| formula | symmetry | case | theory | result | observed |
|---|---|---|---|---|---|
| MgSb₂S₄ | Pnma | - | HSE | V/N 23.4 A^3/atom | - |
| Sc₂AuGa | Fm3̄m | - | r²SCAN | formation enthalpy -0.75 eV per atom | - |
| MgMoN₂ | R3m | - | r²SCAN | V/N 9.7 A^3/atom | MgMoN2 (P63/mmc): volume 9.68 Å³/atom (298 K, diffraction) |
| ZnGaAl₂SiN₅ | P2₁ | (101̄)-oriented surface | r²SCAN | surface energy γ 2.16 J/m² | - |
| Ba₂P | P6₃/mmc | (0001)-oriented surface | r2SCAN+rVV10 | surface energy γ 0.31 J/m² | - |
| Sc₅Os₄In | P4/m | (120)-oriented surface | r²SCAN | work function φ 3.91 eV | - |
| Cu16B16OSe31 | P2 | - | r2SCANh | calculated energy gap 2.31 eV | - |
| CsCr₆Te₈ | P3̄ | - | r²SCAN | calculated density 5.93 g cm⁻³; energy relative to competing phases 31 meV/atom; cohesive energy (E_coh) 3.17 eV per atom; D(EF) 0.37 per eV per atom | - |